HSE06 gives Cs2Pb2O3 (space group R-3m) a calculated band gap E_g of 2.1 eV.
When SbAs (R3m) is measured, the band gap is 0 eV (metallic, no gap). HSE06+D3 predicts that SbAs (space group P6_3mc) has a calculated band gap E_g of 0.6 eV.
Measurements on CuCl (F-43m) find a band gap of 3.4 eV (0 K). HSE06 gives CuCl (space group P-3m1) a calculated band gap E_g of 2.8 eV.
As measured, Zn3WN4 (Pmn21) has a band gap of 4.0 eV (powder, diffuse reflectance). r2SCAN predicts that Zn3WN4 (space group I-42m) has a calculated band gap E_g of 2.5 eV.